Computed values

[DFT-HSE06] MgPb5S2Se4 (space group P-1), In on the Pb site (InPb) (next to 6 Se), 1 out of 20: calculated largest Eg near the Fermi energy = 0.706 eV, calculated energy of the lowest unoccupied state relative to the highest occupied state = 0.000 eV
[DFT-HSE06] Cu2HgSnS4 (space group I-42m), Ni substituting for Cu, 1 in 8: calculated largest Eg near the Fermi energy = 0.490 eV, calculated energy of the lowest unoccupied state relative to the highest occupied state = 0.490 eV, cell spin magnetic moment = 1.002 Bohr magnetons, highest spin magnetic moment among all atomic sites = 0.937 Bohr magnetons; vs experiment: undoped Cu2HgSnS4 (I-42m): band gap 0.83 eV (powder, UV/Vis/NIR diffuse reflectance)
[DD-r2SCANH] Na4CoO4 (space group P-1), neutral Na vacancy (VNa) (site 3 of 4), supercell of 36 atoms (remark: not the ground state): calculated largest Eg near the Fermi energy = 1.799 eV, calculated energy of the lowest unoccupied state relative to the highest occupied state = 1.309 eV, cell spin magnetic moment = 21 Bohr magnetons, highest spin magnetic moment among all atomic sites = 3.302 Bohr magnetons
[DFT-HSE06] InGa3AlSb5 (space group P1), neutral Sb vacancy (next to 2 Ga and 2 In), 30-atom cell: calculated largest Eg near the Fermi energy = 0.308 eV, calculated energy of the lowest unoccupied state relative to the highest occupied state = 0.000 eV